Simulation summary

We ran r²SCAN on LaZrIr (P4/nmm, No. 129) and found that its average volume per atom is 25 Å^3/atom.

When Sc$_3$Ni$_4$Sn$_4$ (Immm, No. 71) is calculated with r²SCAN, the average volume per atom is 18 Å^3/atom.

We ran r²SCAN on CoSn$_8$ (P$\bar{6}$2m, No. 189) and found that its average volume per atom is 25 Å^3/atom.

When Tb$_3$Ni$_{13}$B$_2$ (P6/mmm, No. 191) is calculated with r²SCAN, the average volume per atom is 13 Å^3/atom. Measurements on it find a volume of 12.86 Å³/atom (diffraction).

When YCu2 (Imma) is calculated with r²SCAN, the average volume per atom is 18 Å^3/atom. In experiments on it, the volume is 18.07 Å³/atom (diffraction).

We ran r2SCAN+rVV10 on Y$_4$GeSbSe$_2$ (P2/m, No. 10) and found that its average volume per atom is 26 Å^3/atom.

When Y3Mg3PdZn2 (P-62m) is calculated with r²SCAN, the average volume per atom is 22 Å^3/atom.

When Y$_7$Mg (Fm$\bar{3}$m, No. 225) is calculated with r²SCAN, the average volume per atom is 32 Å^3/atom.

When Ti$_6$PtZn$_5$ (Cmmm, No. 65) is calculated with r²SCAN, the average volume per atom is 15 Å^3/atom.

We ran r2SCAN+rVV10 on RbAcAu$_2$Sb$_2$ (P$\bar{3}$m1, No. 164) and found that its average volume per atom is 31 Å^3/atom.

When Sr$_2$PbS$_3$ (Immm, No. 71) is calculated with r2SCAN+rVV10, the average volume per atom is 27 Å^3/atom.

We ran r²SCAN on La$_2$Pd$_4$InSb$_3$ (P$\bar{4}$m2, No. 115) and found that its average volume per atom is 23 Å^3/atom.

We ran r²SCAN on HfZrTiAg (P4mm) and found that its average volume per atom is 20 Å^3/atom.

When La$_4$PtSe$_2$S (P2/m, No. 10) is calculated with r2SCAN+rVV10, the average volume per atom is 28 Å^3/atom.

We ran r2SCAN+rVV10 on Pb$_2$MgO$_2$Cl$_2$ (C2/m, No. 12) and found that its average volume per atom is 20 Å^3/atom.

When ZrPdZn$_{11}$ (C2/m, No. 12) is calculated with r²SCAN, the average volume per atom is 15 Å^3/atom.